Calculated properties

1. Au0.133Ga0.867Sb (F-43m), randomly mixed alloy: r²SCAN+rVV10 (remark: Its Au was calculated without spin, though such an ion may have a moment. In our three tests the state with spin was the lower, so these values may be a wrong state's) volume 28.4 A^3/atom
2. As1 S6 Sb3 (Pmc2_1): r²SCAN+rVV10 volume 24.0 A^3/atom
3. chalcopyrite ZnSnAs2 (I-42d): r²SCAN+rVV10 volume 25.0 A^3/atom [expt.: volume 25.04 Å³/atom (diffraction)]
4. La2MgRhO6 (lanthanum magnesium rhodium oxide) (P2_1/c): r2SCAN volume 12.3 A^3/atom [expt.: volume 12.37 Å³/atom (diffraction)]
5. I2 Nb1 Se2 (C2/m): r²SCAN+rVV10 volume 30.3 A^3/atom
6. KAcSnS3 (P21/m): r²SCAN+rVV10 volume 32.2 A^3/atom
7. In2AlF5 (indium aluminum fluoride) (I4mm): r²SCAN+rVV10 volume 18.6 A^3/atom
8. C4H4O4Pb (P2_1/c): r²SCAN+rVV10 volume 10.4 A^3/atom [expt.: volume 10.44 Å³/atom (303 K, diffraction)]
9. Rh0.133Al0.867P (F-43m), randomly mixed alloy: r2SCAN volume 20.2 A^3/atom
10. Sr4PtO6 (strontium platinum oxide) (R-3c): r2SCAN volume 14.9 A^3/atom [expt.: volume 14.81 Å³/atom (diffraction)]
11. Hf0.375Ti0.625O2 (Pbca), randomly mixed alloy: r2SCAN volume 11.6 A^3/atom
12. strontium orthostannate (P4_2/ncm): r2SCAN volume 14.9 A^3/atom
13. Rh0.75Ir0.25Si (Pnma), randomly mixed alloy: r2SCAN volume 13.8 A^3/atom
14. Sr6Cr2RuO12 (strontium chromium ruthenium oxide) (C2/m): r2SCAN volume 13.2 A^3/atom
15. Pd0.746Ir0.254 (Fm-3m), randomly mixed alloy: r2SCAN volume 14.7 A^3/atom
16. CsF·2H2O (Pmc21): r²SCAN+rVV10 volume 13.5 A^3/atom